Calculated properties

When Ba₂HfS₄ [No. 139] (biaxial ε_∥ = -2.25%, (001) plane) is calculated with GGA-PBEsol, the calculated minimum direct band gap is 0.695 eV.
We ran r²SCAN on InO [No. 71] and found that its calculated minimum direct band gap is 1.054 eV.
When α-AgAlO₂ (pressure: 3 GPa) is calculated with r²SCAN, the calculated minimum direct band gap is 3.329 eV.
When BiSb3S2Te4 [R3m] is calculated with DFT-LDA, the calculated minimum direct band gap is 0.273 eV.
We ran DSH on BeZn2O3 [Imm2] and found that its calculated minimum direct band gap is 5.014 eV.
We ran LDA+U on Cr2S3Se [P3m1] and found that its calculated minimum direct band gap is 0.638 eV.
We ran BEEF-vdW on NiAs-type MgTe [No. 194] and found that its calculated minimum direct band gap is 1.800 eV. When MgTe (F-43m) is measured, the band gap is 3.67 eV (2 K).
We ran HSE on SrAl₂C₂ [No. 164] (biaxial ε_∥ = +2.4%, (0001) plane) and found that its calculated minimum direct band gap is 2.238 eV.
When YBiO₂I₂ [No. 99] (+3% biaxial strain in (001), no Poisson relaxation) is calculated with r²SCAN+D3(BJ), the calculated minimum direct band gap is 2.402 eV.
We ran HSE on Rb₂Na₂STe [No. 99] and found that its calculated minimum direct band gap is 2.805 eV.
We ran HSE on CsRbSe [F-43m] (on the lattice of CsRbTe) and found that its calculated minimum direct band gap is 2.514 eV.
When AgCuIn₂S₄ [No. 82] is calculated with GGA-PBEsol (remark: doubtful: the gap is so narrow that the bands may be crossed or inverted), the calculated minimum direct band gap is 0.050 eV.